Hf$_2$Pt$_2$InSb (110) surface in No. 122, 8.9 Å thick layer / DFT-LDA (remark: doubtful: it includes the strain energy of another functional's geometry) / surface formation energy 2.12 J m⁻²
Zr$_2$PdNi$_3$Al$_2$ in No. 156, neutral Zr vacancy defect (Vac$_\text{Zr}$) (next to 6 Al, 7 Ni and 1 Pd), 32-site supercell, all Δμ = 0 relative to the elemental phases / hybrid DFT (HSE06) (remark: doubtful: it includes the strain energy of another functional's geometry) / formation energy E$_f$ 4.65 eV
Hf$_2$S$_3$Se in No. 11, neutral S vacancy defect (Vac$_\text{S}$) (site 2 of 3), 24-atom simulation cell / rVV10 (remark: doubtful) / net μ$_{spin}$ per cell 0.497 μB / largest single-site spin moment (m$_{max}$) 0.032 μB
KAuCdS$_2$ in No. 13 / PET-OMat-S (machine-learned potential) / polycrystalline shear modulus in the Voigt-Reuss-Hill approximation 8.20 GPa / polycrystalline Young's modulus (Hill) 21.54 GPa / polycrystalline Poisson's ratio ν (Hill average) 0.313 / polycrystalline longitudinal elastic wave velocity v$_l$ 2.461 km/s / isotropic aggregate V$_S$ 1.284 km/s / Debye temperature from elastic constants 141.6 K
Sc$_2$GeTe$_4$ (001) surface in No. 2, 19.2 Å thick layer / DFT (PBEsol) / work function 4.83 eV
Tc$_2$P$_3$ (100) surface in No. 12, 20.4 Å thick layer / DFT (r2SCAN) / density of electronic states g(E) within roughly 0.2 eV on either side of the Fermi level 0.351 states/eV per atom
Pd$_2$NiTe$_2$ (010) surface in No. 72, 11.3 Å thick layer / DFT (PBEsol) / work function 4.49 eV
Cd$_4$Al$_{15}$GeAs$_{16}$S$_4$ in No. 160 / DFT (r2SCAN) / unit-cell edge length a 8.075 Å / unit-cell edge length c 49.69 Å
Pb$_7$STe$_6$ in No. 12, Sn substituting for Pb (Sn$_\text{Pb}$) (site 4 of 4), 1 in every 21 substituted / LAK (remark: doubtful: it includes the strain energy of another functional's geometry) / energy of substitution 0.72 eV
B$_2$PAs in No. 8, neutral antisite As on the P sublattice (As$_\text{P}$), biaxial ε$_∥$ = +1.2% in (10$\bar{1}$0) ({211} in cubic indices), 36 atoms/cell / evGW0@PBEsol / calculated widest gap in the density of states around E$_F$ 1.403 eV / calculated energy gap between occupied and unoccupied states 1.403 eV
CaMg$_4$Ag$_2$ in No. 136 / DFT (r2SCAN) / unit-cell edge length a 8.341 Å / unit-cell edge length c 4.564 Å
Al7N4P3 in Cm / DFT (r2SCAN) / unit-cell edge length a 14.49 Å / b lattice parameter 3.404 Å / unit-cell edge length c 8.407 Å
Ti$_7$VSi$_8$ in No. 47, Hf substituting for Ti (Hf$_\text{Ti}$) (site 5 of 5), 7.14% Hf substitution / DFT (r2SCAN) / unit-cell edge length a 4.180 Å / b lattice parameter 7.246 Å / unit-cell edge length c 7.590 Å / ⟨d⟩ from the doped site to its 12 NNs 2.815 Å / relative change in mean atomic volume 1.493 %
Pb$_2$SeTe (100) surface in No. 31, 4.5 Å thick layer / hybrid DFT (HSE06) / calculated min. direct gap 1.900 eV [experimental value: bulk PbSe0.5Te0.5 (alloy, Fm-3m): band gap 0.3 eV (300 K, optical gap)]
Mo$_3$Ru in No. 223, Co substituting for Ru (Co$_\text{Ru}$), 12.5% Co substitution / DFT (r2SCAN) / density of electronic states g(E) within roughly 0.4 eV on either side of the Fermi level 1.006 states/eV per atom / spin polarization ratio near the Fermi energy -0.86 % / net μ$_{spin}$ per cell 3.202 μB / largest single-site spin moment (m$_{max}$) 1.820 μB
Mg$_3$Au$_4$Zn (110) surface in No. 123, 4.6 Å thick layer / r2SCAN+SOC / work function 4.10 eV
Sc$_2$InHf$_2$N$_5$ in No. 12, neutral N vacancy defect (Vac$_\text{N}$) (next to 3 Hf and 3 Sc), 30-site supercell, all Δμ = 0 relative to the elemental phases / MACE-MPA-0 (machine-learned potential) / formation energy E$_f$ 4.14 eV
Ti$_2$PtNiCu$_2$Al$_2$ in No. 115, vanadium substituting for Ti, 1 in every 8 substituted / PET-OMat-S (machine-learned potential) / energy of substitution 1.06 eV
ZrCoSi (010) surface in No. 62, 3.8 Å thick layer / DFT-LDA / density of electronic states g(E) within roughly 0.2 eV on either side of the Fermi level 1.127 states/eV per atom
RuCu$_3$Zn$_4$ in No. 123, Al substituting for Zn (Al$_\text{Zn}$), 1 in every 16 substituted / rev-vdW-DF2 (remark: doubtful: it includes the strain energy of another functional's geometry) / energy of substitution -0.44 eV
Hf2NiSi2 in P4/mbm, (100) surface, 6.1 Å film / mBEEF (remark: doubtful: it includes the strain energy of another functional's geometry) / surface formation energy 2.10 J m⁻²
Y3CoTe in P21/m, (110) surface, 6.9 Å film / hybrid DFT (HSE06) (remark: doubtful: it includes the strain energy of another functional's geometry) / surface formation energy 1.09 J m⁻²
ScAu$_4$ in No. 87 / DFT (r2SCAN) / density of electronic states g(E) within roughly 0.4 eV on either side of the Fermi level 0.263 states/eV per atom / polycrystalline shear modulus in the Voigt-Reuss-Hill approximation 44.96 GPa / polycrystalline Young's modulus (Hill) 122.1 GPa / C11 183.8 GPa / C12 119.9 GPa / C13 125.1 GPa
Ti$_4$Ag$_5$Au in No. 38 / MACE-MPA-0 (machine-learned potential) / ΔH$_f$ 0.01 eV atom⁻¹